ThCoGa4 (Cmcm): calculated and measured properties

### Debye temperature
| source | value | notes |
|---|---|---|
| r2SCAN | 322 K | calculated |
| lab | 288 K | single crystal, calorimetric, specific heat |

### Band gap
| source | value | notes |
|---|---|---|
| AM05 | 0.00 eV | calculated |
| r²SCAN+SOC | 0.00 eV | calculated |
| WC | 0.00 eV | calculated |
| PBEsol | 0.00 eV | calculated |
| r²SCAN+rVV10 | 0.00 eV | calculated |
| r2SCAN | 0.00 eV | calculated |
| lab | 0 eV | metallic, no gap |